Computed values

We ran DFT-r2SCAN on orthorhombic V3Mo2B6 (#65) and found that its average volume per atom is 9.2 Å³/atom.

In the lab, K3SnTe3 (P21/c) shows a volume of 40.08 Å³/atom (diffraction). When K3SnTe3 (P21/c) is calculated with r2SCAN+rVV10, the average volume per atom is 39.5 Å³/atom.

We ran DFT-HSE06 on ilmenite-type MgMnO3 and found that its average volume per atom is 9.6 Å³/atom.

When ErAgSn (P63mc) is calculated with DFT-r2SCAN, the average volume per atom is 23.2 Å³/atom.

We ran r2SCAN+rVV10 on cubic Pr3GeCl3 (#214) and found that its average volume per atom is 28.8 Å³/atom.

We ran DFT-HSE06 on monoclinic HoInGe2O7 (#5) and found that its average volume per atom is 13.4 Å³/atom.

We ran DFT-r2SCAN on rhombohedral Ag3In3Al (#148) and found that its average volume per atom is 21.8 Å³/atom.

When V4Ni2P3 (Amm2) is calculated with DFT-r2SCAN, the average volume per atom is 11.9 Å³/atom.

In experiments on TiIr3 (Pm-3m), the volume is 14.36 Å³/atom (diffraction). We ran DFT-r2SCAN on L12 TiIr3 and found that its average volume per atom is 14.3 Å³/atom.

We ran DFT-r2SCAN on tetragonal Tb5Cu2Bi (#140) and found that its average volume per atom is 25.7 Å³/atom.

When rhombohedral V2Mo2O11 (#166) is calculated with r2SCAN+rVV10, the average volume per atom is 13.7 Å³/atom.

We ran rev-vdW-DF2 on monoclinic Po(NS)(NS2)7(AsF6)8 (#8) and found that its average volume per atom is 16.2 Å³/atom.

Measurements on SrGe (Cmcm) find a volume of 28.46 Å³/atom (diffraction). We ran r2SCAN+rVV10 on CrB-type SrGe and found that its average volume per atom is 28.4 Å³/atom.

We ran DFT-r2SCAN on orthorhombic NdNiAl2 (#63) and found that its average volume per atom is 19.0 Å³/atom.

When rhombohedral Dy4Cu3Ga (#166) is calculated with DFT-r2SCAN, the average volume per atom is 20.9 Å³/atom.

As measured, Mg3Ir (P63/mmc) has a volume of 18.43 Å³/atom (diffraction). We ran BEEF-vdW on hexagonal Mg3Ir (#194) and found that its average volume per atom is 19.1 Å³/atom.

We ran DFT-r2SCAN on Sc4TiN4 (R-3m) and found that its average volume per atom is 12.4 Å³/atom.

We ran DFT-r2SCAN on Li4F3 (P4/mmm) and found that its average volume per atom is 9.8 Å³/atom.

We ran DFT-r2SCAN on hexagonal LaRh6Ge4 (#187) and found that its average volume per atom is 15.7 Å³/atom.

When rhombohedral ordered MgTe0.25Se0.75 (#166) is calculated with r2SCANh, the average volume per atom is 21.8 Å³/atom.

When rhombohedral Ca3Ir2O9 (#167) is calculated with DFT-r2SCAN, the average volume per atom is 11.9 Å³/atom.

We ran DFT-r2SCAN on triclinic In9As8N (#1) and found that its average volume per atom is 26.7 Å³/atom.

When monoclinic Mo13O33 (#5) is calculated with DFT-HSE06, the average volume per atom is 13.0 Å³/atom.

We ran DFT-r2SCAN on monoclinic Ba2MoO3F4 (#9) and found that its average volume per atom is 15.7 Å³/atom.

When rhombohedral MgZr2N (#166) is calculated with DFT-r2SCAN, the average volume per atom is 18.0 Å³/atom.

We ran r2SCAN+rVV10 on monoclinic AuI3 (#14) and found that its average volume per atom is 37.1 Å³/atom.

When monoclinic Ac(CN2)Cl (#11) is calculated with r2SCAN+rVV10, the average volume per atom is 17.1 Å³/atom.

We ran DFT-r2SCAN on cubic Cu7Au (#225) and found that its average volume per atom is 12.3 Å³/atom.

We ran DFT-r2SCAN on tetragonal Pd7AgAs2 (#139) and found that its average volume per atom is 16.2 Å³/atom.

We ran r2SCANh on monoclinic Au8Sc7VS16 (#12) and found that its average volume per atom is 22.3 Å³/atom.

When orthorhombic Sr23LuZr4O32 (#65) is calculated with DFT-r2SCAN, the average volume per atom is 17.2 Å³/atom.

When monoclinic SnCl2F2 (#15) is calculated with r2SCAN+rVV10, the average volume per atom is 22.1 Å³/atom.